| crystal | space group | case | expt. | functional | result |
|---|---|---|---|---|---|
| CuHf₂LaO₆ | P4/mmm | - | - | DFT-PBE | formation energy -2.78 eV per atom |
| rhombohedral Cl₃Cr | - | -1.5% strain applied along the [112̄0] axis | - | r2SCAN+rVV10 | mean transverse strain 0.328 % |
| Hf2Zr2NbN5 | R3m | -1.5% biaxial strain in the (0001) plane | - | DFT-PBE | strain normal to the (0001) plane 1.374 % |
| ZrTiSe4 | I-4m2 | - | ZrTiSe4 (P2/m): volume 23.13 Å³/atom (diffraction) | DFT-PBE | volume 25.4 Å³ per atom |